In experiments on NiTi (P21/m), the volume is 13.73 Å³/atom (diffraction). PBEsol gives monoclinic NiTi an atomic volume of 13.2 Å3/atom.
SevenNet-l3i5 (machine-learned potential) predicts that ZrMoN2 (P-3m1, trigonal) (biaxially strained by +2% in the (11-20) plane) has an atomic volume of 11.6 Å3/atom.
PBEsol predicts that SiGe (P3m1, trigonal) (uniaxial [0001] strain of -2%) has an atomic volume of 21.2 Å3/atom.
In experiments on unstrained HgS (F-43m), the volume is 25.05 Å³/atom (diffraction). Stillinger-Weber (force field) predicts that HgS (P63mc, hexagonal) (uniaxial [11-20] strain of +2%) has an atomic volume of 25.3 Å3/atom.
GFN1-xTB (tight binding) predicts that Ga4N3As (P3m1) (+3% uniaxial strain along [1-100]) has an atomic volume of 15.9 Å3/atom.
PBE gives Sr2PbSn3O9 (P4/mmm) (at 4 GPa) an atomic volume of 13.6 Å3/atom.
PBEsol predicts that CdScAlO4 (R3m, rhombohedral) has an atomic volume of 12.3 Å3/atom.
PBEsol gives GeHfO3 (Pm-3m, cubic) an atomic volume of 13.5 Å3/atom.
MACE-MPA-0 (machine-learned potential) gives IrAl (P3m1, trigonal) an atomic volume of 14.4 Å3/atom.
In the lab, unstrained Ag (P63/mmc) shows a volume of 17.81 Å³/atom (diffraction). GFN1-xTB (tight binding) gives hcp Ag (P63/mmc) (-1.5% biaxial strain in the (0001) plane) an atomic volume of 18.7 Å3/atom.
PBE+U gives Sr5Fe2V3O14 (P-3m1, trigonal) an atomic volume of 14.1 Å3/atom.
PBEsol predicts that SrHfBi2Sb4 (P4/mmm, tetragonal) has an atomic volume of 27.2 Å3/atom.
PBE gives Cu3In2AlO6 (C2/m, monoclinic) an atomic volume of 12.9 Å3/atom.
MACE-MPA-0 (machine-learned potential) predicts that YSiGeNbS8 (I-4m2, tetragonal) (biaxially strained by -1% in the (001) plane) has an atomic volume of 22.2 Å3/atom.
Experimentally, CaCO3 (R-3c) has a volume of 12.14 Å³/atom (diffraction). PBE gives calcite CaCO3 an atomic volume of 12.7 Å3/atom.
PBE predicts that Nb8AsP7 (C2, monoclinic) (uniaxial [100] strain of +1%) has an atomic volume of 16.3 Å3/atom.